DFT results

Within r2SCAN, NV in P63/mmc, hexagonal is found to have a site magnetic moment (max.) of 0.90 Bohr magnetons, a magnetic polarization J of 0.00 T, a magnitude of the spin polarization at the Fermi level of 0.00 % and an energy of the lowest non-ferromagnetic order relative to the ferromagnetic state of -44 meV per magnetic atom.
Y5C3 in R-3m was studied in r2SCAN (remark: the magnetic order is undecided), where its site magnetic moment (max.) equals 0.08 Bohr magnetons, its magnetic polarization J equals 0.09 T and its magnitude of the spin polarization at the Fermi level equals 47 %.
FeNi5 in Cmmm was studied in r2SCAN, where its site magnetic moment (max.) equals 3.14 Bohr magnetons, its magnetic polarization J equals 1.20 T, its magnitude of the spin polarization at the Fermi level equals 55 % and its energy of the lowest non-ferromagnetic order relative to the ferromagnetic state equals 56 meV per magnetic atom.
Within r2SCAN+U, CuO2V in C2/m, monoclinic (remark: the magnetic order is undecided) is found to have a site magnetic moment (max.) of 1.52 Bohr magnetons and a magnetic polarization J of 0.00 T.
monoclinic CuO was studied in r2SCAN+U, where its site magnetic moment (max.) equals 0.64 Bohr magnetons, its magnetic polarization J equals 0.00 T and its energy of the lowest non-ferromagnetic order relative to the ferromagnetic state equals -25 meV per magnetic atom. Experimentally, it has an ordered moment of 0.65 μB (for Cu).
Bi2Co4O9 in Pbam was studied in r2SCAN+U, where its site magnetic moment (max.) equals 2.74 Bohr magnetons, its magnetic polarization J equals 0.00 T and its energy of the lowest non-ferromagnetic order relative to the ferromagnetic state equals -153 meV per magnetic atom.
Within r2SCAN+rVV10, TeTi3 in Pm-3n, cubic (remark: the magnetic order is undecided) is found to have a site magnetic moment (max.) of 0.32 Bohr magnetons, a magnetic polarization J of 0.23 T, a magnitude of the spin polarization at the Fermi level of 26 % and an energy of the lowest non-ferromagnetic order relative to the ferromagnetic state of 1.2 meV per magnetic atom.
GeMn3O8 in Pmmm, orthorhombic was studied in HSE06, where its site magnetic moment (max.) equals 2.56 Bohr magnetons, its magnetic polarization J equals 0.32 T and its energy of the lowest non-ferromagnetic order relative to the ferromagnetic state equals -18 meV per magnetic atom.
Within r2SCAN, CoZr2 in I4/mcm, tetragonal is found to have a site magnetic moment (max.) of 0.87 Bohr magnetons, a magnetic polarization J of 0.00 T, a magnitude of the spin polarization at the Fermi level of 0.00 % and an energy of the lowest non-ferromagnetic order relative to the ferromagnetic state of -20 meV per magnetic atom.
LiMo2NaO4 in C2/m, monoclinic was studied in r2SCAN+U, where its site magnetic moment (max.) equals 1.71 Bohr magnetons, its magnetic polarization J equals 0.00 T and its energy of the lowest non-ferromagnetic order relative to the ferromagnetic state equals -163 meV per magnetic atom.
Within r2SCAN, BaBiF6Li2 in Fm-3m, cubic is found to have a site magnetic moment (max.) of 0.40 Bohr magnetons, a magnetic polarization J of 0.09 T, a magnitude of the spin polarization at the Fermi level of 81 % and an energy of the lowest non-ferromagnetic order relative to the ferromagnetic state of 41 meV per magnetic atom.
AlCrFe14Si6Ti6 in R-3, rhombohedral was studied in r2SCAN, where its site magnetic moment (max.) equals 1.15 Bohr magnetons, its magnetic polarization J equals 0.00 T and its energy of the lowest non-ferromagnetic order relative to the ferromagnetic state equals -79 meV per magnetic atom.
Within r2SCAN+U, güggenite (Cu2MgO3) is found to have a site magnetic moment (max.) of 0.63 Bohr magnetons, a magnetic polarization J of 0.00 T and an energy of the lowest non-ferromagnetic order relative to the ferromagnetic state of -85 meV per magnetic atom. As measured, it has an ordered moment of 0.32 μB (for Cu, very low temperature).
Co3Ge2Zr in C2/m, monoclinic was studied in r2SCAN, where its site magnetic moment (max.) equals 1.36 Bohr magnetons, its magnetic polarization J equals 0.00 T and its magnitude of the spin polarization at the Fermi level equals 0.00 %.
Cr2FO4 in C2/c, monoclinic was studied in r2SCAN, where its site magnetic moment (max.) equals 2.28 Bohr magnetons, its magnetic polarization J equals 0.00 T and its energy of the lowest non-ferromagnetic order relative to the ferromagnetic state equals -17 meV per magnetic atom.
Within r2SCAN, AlCrLa3Te7 in P63, hexagonal (remark: the magnetic order is undecided) is found to have a site magnetic moment (max.) of 3.77 Bohr magnetons, a magnetic polarization J of 0.12 T, a magnitude of the spin polarization at the Fermi level of 100 % and an energy of the lowest non-ferromagnetic order relative to the ferromagnetic state of 2 meV per magnetic atom.
Within HSE06, F4Fe in I41md, tetragonal is found to have a site magnetic moment (max.) of 3.13 Bohr magnetons, a magnetic polarization J of 0.00 T and an energy of the lowest non-ferromagnetic order relative to the ferromagnetic state of -9 meV per magnetic atom.
Within r2SCAN+U, BiMnO3 in Cc, monoclinic is found to have a site magnetic moment (max.) of 3.48 Bohr magnetons, a magnetic polarization J of 0.75 T, a magnitude of the spin polarization at the Fermi level of 100 % and an energy of the lowest non-ferromagnetic order relative to the ferromagnetic state of 56 meV per magnetic atom. When BiMnO3 (monoclinic distorted perovskite, C2/c) is measured, the saturation moment per atom is 0.72 μB (ceramic, 5 K, magnetometry). When BiMnO3 (monoclinic perovskite, C2) is measured, the ordered moment is 3.2 μB (for Mn, 20 K, neutron powder diffraction).
TiV2Cl6 in P-31m was studied in r2SCAN+U+rVV10 (remark: the magnetic order is undecided), where its site magnetic moment (max.) equals 2.49 Bohr magnetons, its magnetic polarization J equals 0.23 T and its energy of the lowest non-ferromagnetic order relative to the ferromagnetic state equals -36 meV per magnetic atom.
Within r2SCAN+U, O4RhV in Imma, orthorhombic is found to have a site magnetic moment (max.) of 0.78 Bohr magnetons, a magnetic polarization J of 0.00 T and a magnitude of the spin polarization at the Fermi level of 0.00 %.
Within r2SCAN, α-Gd2O7Si2 (remark: the magnetic order is undecided) is found to have a site magnetic moment (max.) of 6.88 Bohr magnetons, a magnetic polarization J of 0.00 T and an energy of the lowest non-ferromagnetic order relative to the ferromagnetic state of -1 meV per magnetic atom.
MgMnPt in P4/nmm was studied in r2SCAN, where its site magnetic moment (max.) equals 3.95 Bohr magnetons, its magnetic polarization J equals 0.00 T, its magnitude of the spin polarization at the Fermi level equals 0.00 % and its energy of the lowest non-ferromagnetic order relative to the ferromagnetic state equals -239 meV per magnetic atom.
Be3CoSe4 in P-43m was studied in r2SCAN, where its site magnetic moment (max.) equals 2.33 Bohr magnetons, its magnetic polarization J equals 0.00 T and its energy of the lowest non-ferromagnetic order relative to the ferromagnetic state equals -32 meV per magnetic atom.
Within r2SCAN, Br4CsMo in P2/m, monoclinic is found to have a site magnetic moment (max.) of 2.02 Bohr magnetons and a magnetic polarization J of 0.00 T.